1. VCu2Br5 (Cm, monoclinic): r²SCAN maximum atomic magnetic moment μ_max 2.20 μ_B, magnetisation μ_0M 0.12 T, absolute spin polarisation at the Fermi level 97 %, energy change from FM to the most stable non-FM ordering 10 meV per magnetic atom
2. GdZr6WO16 (I422): r²SCAN crystal density 6.98 g cm⁻³, formation energy with respect to competing phases 68 meV atom⁻¹, cohesive energy per atom 7.28 eV atom⁻¹
3. (111) Al6Fe surface (Cmcm, orthorhombic): the study of adsorption in HSE06+D4 (starting from r²SCAN's structures) Cl* adsorption energy ΔE_ads (hybrid DFT, HSE06+D4) -1.92 eV
4. HgLi2SiO4 (Pnma, orthorhombic): r²SCAN shear modulus 40 GPa, E-modulus 105 GPa
5. Hg2AgBS4 (Pmn21, orthorhombic): r²SCAN bulk modulus 67 GPa
6. Cr5B4 (Immm): r²SCAN theoretical electronic band gap 0.00 eV
7. Al4Zn21Mg19Si40P84 (C2, monoclinic): LAK mean atomic volume 20.3 Å3/atom
8. Al4Zn4Cd3Se12 (P1, triclinic), Vac_Cd⁰, Cd-rich conditions: r²SCAN E_form 0.56 eV
9. (001) Pd4SrNaSi4 surface (P4mm, tetragonal): RPA, on RPBE's structures RPA adsorption energy of H 0.03 eV, CO adsorption energy (RPA) -0.49 eV, atomic hydrogen adsorption energy minus CO adsorption energy within the random-phase approximation (RPA) 0.52 eV
10. orthorhombic ZnGeN2: HSE06 theoretical minimum vertical gap between the valence and conduction bands 3.25 eV, theoretical E_g (with SOC) 3.25 eV [experimental value: band gap = 3.3 eV (orthorhombic, direct), band gap = 3.2 eV (powder, diffuse reflectance at room temperature)]
11. BeAl2O4 (R-3), (10-10) surface: r²SCAN ionization potential 6.39 eV
12. Cd2TeS (P-4m2, tetragonal): r²SCAN+rVV10 mean atomic volume 29.5 Å3/atom